Calculated properties

Formula & Symmetry & Case & Theory & Theoretical E_gap [eV] & experiment \\
\hline
hexagonal vanadium diboride & - & under an applied pressure of 5 GPa & r2SCAN & 0.00 & VB2 (P6/mmm) at ambient pressure: band gap = 0 eV (a metal, no gap) \\
ordered Si₀.₅Ge₀.₅ & P-6m2 & - & GW (G0W0 from PBE) & 0.86 & Si0.5Ge0.5 (alloy, amorphous): optical gap = 1.43 eV (film, hydrogenated a-Si,Ge:H, about 50 at.% Ge, magnetron sputtered, Tauc plot) \\
half-Heusler titanium nickel tin & F-43m & - & GW (G0W0 from PBE) & 0.72 & - \\
Li2Se & Fm-3m & on the lattice of Li2S & PBE0 & 4.36 & - \\
antifluorite sodium sulfide & Fm-3m & - & HSE06@PBE & 3.50 & - \\
ordered Sn₀.₂₅Si₀.₇₅ & P-4m2 & - & GW (G0W0 from PBE) & 0.60 & - \\
antifluorite rubidium sulfide & - & - & PBEsol & 2.00 & - \\
CuAu-ordered In₀.₅Ga₀.₅P & P-4m2 & - & LDA (VWN) & 0.79 & In0.5Ga0.5P (alloy, F-43m): band gap = 1.9 eV (298 K, direct, random alloy (disordered Ga/In)) \\
KTaO3 & Pm-3m & - & GW (G0W0 from PBE) & 3.39 & band gap = 3.5 eV (perovskite) \\
cesium hexachlorotitanate (Cs₂TiCl₆) & Fm-3m & - & GLLB-SC & 3.99 & Cs2TiCl6 (Fm-3m): optical gap = 2.54 eV (film, optical absorption onset) \\
zinc telluride (ZnTe) & - & under an applied pressure of 1.5 GPa & GW (G0W0 from PBEsol) & 2.39 & ZnTe (F-43m) at ambient pressure: band gap = 2.26 eV (bulk) \\
zinc-blende cadmium selenide & - & under an applied pressure of 4 GPa & HSE06 & 1.39 & CdSe (sphalerite, F-43m) at ambient pressure: band gap = 1.7 eV (300 K, direct) \\